Calculated properties

Task: estimate the PBEsol result for ordered InP₀.₄As₀.₂Sb₀.₄ (space group #160).
Answer: lowest zone-center optical phonon frequency (negative if imaginary) 26.34 cm⁻¹

Q: What does B3LYP give for AlO (aluminium(II) oxide) (space group #44)?
A: The calculated bandgap is 3.75 eV.

Task: estimate the DD-r2SCANH result for MgSiPSb (space group I212121).
Answer: calculated bandgap 1.51 eV

Task: estimate the DD-RSH-CAM+SOC result for ordered Sr₀.₅Ca₀.₅W₀.₅Mo₀.₅O₄ (space group #82).
Answer: calculated bandgap 7.20 eV

Task: estimate the PBEsol result for Nb₂CrMn₃ (space group #123).
Answer: mean atomic volume 12.9 Å3/atom

Task: estimate the LDA result for Si₇C (space group #115).
Answer: mean atomic volume 16.9 Å3/atom

Q: What does PET-MAD-S 1.6 (machine-learned potential) give for Ca₂MgAl₃ (space group #166)?
A: The E_form is -0.28 eV/atom.

Q: What does HSE06 give for BaMg₂Bi₂O₈ (space group #148)?
A: The calculated bandgap is 2.43 eV.

Q: What does r2SCAN give for AuAlSe2 (space group C2/c)?
A: The E_form is -0.61 eV/atom.

Q: What does HSE06 give for Rb2TiF6 (space group Fm-3m) (remark: doubtful: two programs disagree under PBEsol)?
A: The extinction coefficient k at 193 nm is 0.000.

Q: What does r2SCAN give for full-Heusler YPd₂Sn?
A: The a-axis lattice constant is 6.752 Å, the density is 9.073 g/cm³, the average nearest-neighbor distance ⟨dNN⟩ is 2.924 Å, the min. Pd–1NN distance is 2.924 Å and the longest Pd bond length in the first coordination shell is 2.924 Å.
Experiment gives it a = 6.702 Å (diffraction).

Task: estimate the HISS result for SiSe₂ (silicon(IV) selenide) (space group #72).
Answer: lowest zone-center optical phonon frequency (negative if imaginary) -31.96 cm⁻¹

Task: estimate the PBEsol result for ordered Sn₀.₅Ge₀.₅O₂ (space group #119).
Answer: E_form -1.62 eV/atom

Task: estimate the r2SCAN+D3(BJ) result for ordered GeS₁.₇₅Te₀.₂₅ (space group #6) (remark: without LO-TO splitting).
Answer: highest-frequency Γ mode without LO–TO splitting 397 cm⁻¹

Task: estimate the r2SCAN result for MgSnPSb (space group #24) (remark: without LO-TO splitting).
Answer: highest-frequency Γ mode without LO–TO splitting 324 cm⁻¹

Task: estimate the PBEsol result for Ba₂PbSnSe₃S (space group #6) (+1% uniaxial strain along [001]).
Answer: strain energy per atom 0.213 meV per atom and uniaxial stress σ (positive in tension) 0.212 GPa

Task: estimate the RS-DDH result for Sr₂GeO₄ (strontium orthogermanate) (space group #139) (+2% biaxial strain in the (001) plane, other dimensions held).
Answer: calculated smallest direct gap 5.550 eV

Task: estimate the r2SCAN result for GdSeF (space group P4/nmm).
Answer: second-order elastic constant C33 136.9 GPa, second-order elastic constant C44 53.04 GPa, max. atomic spin moment ms 6.973 μB, νH 0.279, longitudinal wave speed cL in a polycrystal 4.634 km/s and transverse elastic wave velocity in the polycrystal 2.567 km/s

Q: What does HSE06 give for Cu₈Se₃O (space group #216)?
A: The ω_max(Γ) of the simulation cell is 455.1 cm⁻¹.

Task: estimate the LDA result for TiNbCuAl3 (space group R3m).
Answer: near-Fermi-level density of states (DOS, window half-width ≈ 0.2 eV) 0.625 states/eV per atom

Q: What does r2SCAN give for RbAlSe₂ (space group #140)?
A: The mean atomic volume is 28.3 Å3/atom.

Q: What does HSE06 give for ScSnTe (space group P4/nmm) (+0.5% biaxial strain in the (001) plane)?
A: The near-Fermi-level density of states (DOS, window half-width ≈ 0.2 eV) is 0.349 states/eV per atom, the strain energy per atom is 0.613 meV per atom and the average in-plane stress (σxx + σyy)/2 (tensile > 0) is 0.831 GPa.

Task: estimate the r2SCAN result for SrCd5Se6 (space group C2/m) (remark: doubtful).
Answer: static relative permittivity 44.1

Task: estimate the PBEsol result for Sc₂Hf₂O₇ (space group #227) (remark: doubtful).
Answer: hole effective mass (harmonic mean over directions) 0.763 mₑ

Q: What does LDA give for NbVW₂ (space group #225)?
A: The lowest zone-center optical phonon frequency (negative if imaginary) is 158.8 cm⁻¹.

Q: What does HSE06 give for MgIn2S4 (space group P-42m)?
A: The mean atomic volume is 25.5 Å3/atom.
As measured, MgIn2S4 (Fd-3m) has a volume of 21.80 Å³/atom (diffraction).

Q: What does HSE06 give for ordered Sn₀.₅Ge₀.₁₂₅Si₀.₃₇₅ (space group #25)?
A: The calculated bandgap is 0.28 eV.

Q: What does GLLB-SC give for BeCdSe₂ (space group #26)?
A: The average electron effective mass is 0.18 mₑ.

Q: What does r2SCAN+rVV10 give for BeS (space group P63/mmc)?
A: The E − EWZ is 544.9 meV per atom.

Q: What does SevenNet-l3i5 (machine-learned potential) give for Ta₂WNbP₄ (space group #187) (remark: without LO-TO splitting)?
A: The highest-frequency Γ mode without LO–TO splitting is 429 cm⁻¹.

Task: estimate the HSE12s result for Co₂AlSi (space group #71) (remark: doubtful).
Answer: mean atomic volume 10.9 Å3/atom

Q: What does r2SCAN give for ordered Mg₀.₇₅Zn₀.₂₅Se (space group #166) (at 5 GPa)?
A: The a-axis lattice constant is 3.761 Å, the lattice constant c is 36.83 Å, the density is 5.016 g/cm³, the average nearest-neighbor distance ⟨dNN⟩ is 2.651 Å, the min. Se–1NN distance is 2.626 Å and the longest Se bond length in the first coordination shell is 2.678 Å.